DFT results

formula, symmetry, case, observed, theory, remark, result
Pd3CoB4, Pm, -, -, WC, -, density of states N(E) averaged over approximately EF ± 0.2 eV 0.434 states/eV per atom
WSSe, -, "nanosheet, under an in-plane biaxial strain of +1.5%", -, hybrid DFT (HSE06), doubtful, electron affinity (EA) 4.1 eV
Sr2ZnTeO6, "C2/m, #12", "biaxial ε∥ = -0.75%, (001) plane", "unstrained Sr2ZnTeO6 (C2/m): band gap 4.14 eV (powder, 298 K, diffuse reflectance)", DFT (PBEsol), -, theoretical electronic band gap 1.7 eV
Sc2TaVO8, "I-4, #82", "biaxial ε∥ = -3%, (001) plane", -, vdW-DF-C09, -, theoretical electronic band gap 2.5 eV
yttrium nickel borocarbide (YNi2B2C), "I4/mmm, #139", -, -, DFT (PBE), -, mean atomic volume 11 Å3/atom
Al3P2As, "I-4m2, #119", using the Ga3P2As cell parameters, -, DFT (LDA), -, elastic stiffness c33 132.2 GPa; elastic stiffness c44 58.89 GPa; VRH Poisson's ratio 0.293; longitudinal sound velocity vl (polycrystalline) 7.200 km s⁻¹; isotropic aggregate VS 3.893 km s⁻¹; ΘD (elastic) 473.4 K
Nb2CAl MAX phase, P63/mmc, -, -, SevenNet-0 (machine-learned potential), -, mean atomic volume 15 Å3/atom
Bi5SbSe4Te5, "Cm, #8", -, -, SCAN, doubtful: it includes the strain energy of another functional's geometry, ΔEf -0.2 eV per atom
Cu2In2S3Se, "C2, #5", -, -, PET-OMAD-S+D3(BJ) (machine-learned potential), -, G_VRH 21.00 GPa; E_Hill 57.68 GPa; VRH Poisson's ratio 0.373; longitudinal sound velocity vl (polycrystalline) 4.429 km s⁻¹; isotropic aggregate VS 1.992 km s⁻¹; ΘD (elastic) 243.0 K
CaPbC2O6, "R-3, #148", -, -, DFT (r2SCAN), -, mean atomic volume 13 Å3/atom
ordered RbBr0.5I0.5, "P4/mmm, #123", using the Cs2BrI cell parameters, -, PET-MAD-S 1.6+D3(BJ) (machine-learned potential), -, elastic stiffness c44 1.41 GPa
WPt, P4/nmm, -, -, DFT (LDA), -, N(EF) 0.520 states/eV per atom; mean carrier speed at the Fermi energy 5.859 10⁵ m/s
ordered In0.5Ga0.5N, "P-4m2, #115", "biaxial ε∥ = -2%, (001) plane", -, DFT (PBE), without LO-TO splitting, highest-frequency Γ mode without LO–TO splitting 614 cm^-1
Co3Mn, Pm-3m, -0.5% biaxial strain in the (001) plane, -, DFT (PBEsol), doubtful, density of states N(E) averaged over approximately EF ± 0.2 eV 1.908 states/eV per atom; mean carrier speed at the Fermi energy 2.186 10⁵ m/s; elastic strain energy 0.809 meV atom⁻¹; average in-plane stress (σxx + σyy)/2 (tensile > 0) -2.458 GPa
AlMoNi6, "P-6m2, #187", at a pressure of 2.5 GPa, -, PET-OMat-S (machine-learned potential), -, mean atomic volume 11 Å3/atom
LuAlO3, R3m, -, -, DFT (PBE), without LO-TO splitting, highest-frequency Γ mode without LO–TO splitting 663 cm^-1